Computed values

DFT (PBE) gives Bi3Sb [R3m, No. 160] (+1% isotropic strain within the (0001) plane) a calculated band gap of 0.00 eV. PBE+D3(BJ) gives MoSeTe [P-6m2, No. 187] (ε_[1-100] = +0.75%, uniaxial) a volume of 21.8 Å^3/atom. MACE-MPA-0 (machine-learned potential) predicts that PbIn2O4 [Cc, No. 9] has a compression modulus of 33 GPa. DFT (PBE) gives ordered MgSn0.5Ge0.5N2 [Pc, No. 7] (-0.75% isotropic strain within the (100) plane) a longest Sn bond length in the first coordination shell of 2.098 angstrom and a strain perpendicular to the (100) plane of 0.477 %. DFT-LDA gives TaSTe [P-6m2, No. 187] a volume of 21.1 Å^3/atom. DFT (PBE) predicts that GaAl2PAs2 [P3m1, No. 156] (ε_[0001] = -0.75%, uniaxial) has an average Poisson strain of 0.145 %. PET-OMat-S (machine-learned potential) predicts that Ta2VC3 [P-6, No. 174] (remark: without LO-TO splitting) has a highest optical phonon frequency at Γ of 762 1/cm. AM05 gives GaAlNAs [Pmm2, No. 25] (at the lattice parameters of GaAlNP) a DOS near E_F (about ±0.2 eV) of 0.156 states/eV per atom and an average Fermi velocity of 3.863 10⁵ m/s. GW (G0W0 from PBE) predicts that ordered W0.5Mo0.5SeTe [P3m1, No. 156] ((0001) plane strained biaxially by +3%, remaining dimensions unchanged) has a calculated band gap of 0.78 eV. r2SCAN meta-GGA predicts that LaAlO3 [I4/mcm, No. 140] (remark: doubtful: it includes the strain energy of another functional's geometry) has a formation energy per atom of -3.69 eV atom⁻¹. In experiments on LaAlO3 (perovskite, R-3c), the formation enthalpy is -1801.6 kJ/mol (298 K). DFT (PBEsol) gives PtPdNi2Ge4 [Pm] (-1.2% biaxial strain in the (001) plane) a DOS near E_F (about ±0.2 eV) of 0.283 states/eV per atom, an energy relative to the unstrained structure of 3.323 meV atom⁻¹ and an avg. in-plane stress (+ = tension) of -2.864 GPa. DFT (PBE) predicts that ZrCr3B2 [P6/mmm, No. 191] has a DOS near E_F (about ±0.2 eV) of 0.651 states/eV per atom. DFT (PBEsol) predicts that W3Ge2Si4 [I4/mmm, No. 139] has a calculated band gap of 0.00 eV. r2SCAN meta-GGA predicts that BiSbS3 [Immm, No. 71] has a formation energy per atom of -0.03 eV atom⁻¹. SevenNet-l3i5 (machine-learned potential) gives SnWO5 [Pm, No. 6] ((001) plane strained biaxially by +1.6%, remaining dimensions unchanged) an energy relative to the unstrained structure of 9.181 meV atom⁻¹ and an avg. in-plane stress (+ = tension) of 6.181 GPa. MACE-MPA-0 (machine-learned potential) gives Na4CuPdF8 [P-1, No. 2] a volume of 13.8 Å^3/atom. SevenNet-0 (machine-learned potential) gives a sheet of CdCl2 a min. optical phonon freq. at Γ (imag. as negative) of 107.9 1/cm. r2SCAN meta-GGA predicts that GaP [Pa-3, No. 205] has a compression modulus of 85 GPa. Experimentally, GaP (zinc blende, F-43m) has a bulk modulus of 87.5 GPa (single crystal, single-crystal XRD in diamond anvil cell). PET-OMat-S (machine-learned potential) predicts that wurtzite InSb [P63mc, No. 186] has a min. optical phonon freq. at Γ (imag. as negative) of 31.14 1/cm. DFT-LDA gives AsB3O6 [C2, No. 5] a volume of 10.4 Å^3/atom. r2SCAN meta-GGA predicts that ordered Cd0.2Zn0.8S [P3m1, No. 156] ((0001) plane strained biaxially by +2%, remaining dimensions unchanged) has an average electron effective mass of 0.21 m_0. PET-OMAD-S (machine-learned potential) gives K2NaBiF6 [P4/mmm] (at 1.5 GPa) a volume of 17.9 Å^3/atom. DFT (PBEsol) gives HfGeSi2O8 [Imm2, No. 44] (+1% isotropic strain within the (001) plane) a calculated band gap of 2.62 eV. r²SCAN+rVV10 predicts that ScGaN2 [R-3m] has a compression modulus of 228 GPa. DFT-LDA predicts that LaFe2AsN [Cmcm, No. 63] (+1% isotropic strain within the (100) plane) has a DOS near E_F (about ±0.2 eV) of 0.595 states/eV per atom. r2SCAN meta-GGA gives ordered CuIn0.5Ga0.5O2 [P-3m1, No. 164] (remark: doubtful) a directional harmonic mean hole mass ⟨1/m_h*⟩⁻¹ of 3.083 m_0. DFT (PBE) gives RuPt4 [I4/mmm, No. 139] (-1.5% isotropic strain within the (001) plane) a strain perpendicular to the (001) plane of 1.699 %. DFT (PBEsol) gives InGa3Al2N6 [Cm, No. 8] (ε_[100] = +2%, uniaxial) a lattice constant a of 12.12 angstrom, a b of 3.196 angstrom, a cell parameter along the c axis of 7.585 angstrom, a crystal density of 5.416 g cm⁻³, a mean NN distance of 1.936 angstrom and a minimum distance from In to its nearest neighbors of 2.092 angstrom. PBE+U gives Na3BiNi2O6 [C2/m, No. 12] a magnetization M of 0.33 μB per atom. r2SCAN meta-GGA predicts that K2GeF6 [P-3m1, No. 164] has a min. optical phonon freq. at Γ (imag. as negative) of 86.07 1/cm. DFT (PBE) gives Ga2AlSb3 [P3m1] (P3m1 order with 33% unlike pairs) a crystal density of 4.888 g cm⁻³, a mean NN distance of 2.691 angstrom, a lattice constant a of 4.386 angstrom and a cell parameter along the c axis of 21.68 angstrom. non-SCC DFTB (tight binding) gives coesite (SiO2) [C2/c] (-4.5% biaxial strain in the (001) plane, other dimensions held) (remark: without LO-TO splitting) a highest optical phonon frequency at Γ of 1369 1/cm. As measured, unstrained SiO2 (rutile (stishovite), P42/mnm) has a highest zone-centre phonon of 967 cm⁻¹ (Raman scattering).